First-principles data

When Ga2S3 in Imm2 is calculated with DD-r2SCANH with spin-orbit coupling, the calculated energy band gap is 3.83 eV. Experiment gives Ga2S3 (monoclinic, Cc) a band gap of 3.05 eV (single crystal, 300 K, thermoreflectance).
When the (131) surface plane of Hf6C5O in C2/m is calculated with r2SCAN, the electron work function is 3.09 eV.
When Ni6Pd2Hg2Zn5Al2 in Cmmm is calculated with r2SCAN, the mean atomic volume is 13.3 Å³/atom.
We ran r2SCAN on the (110) surface plane of Lu2NiSi6 in C2/m (without spin polarization) and found that its surface energy σ is 1.61 J/m^2.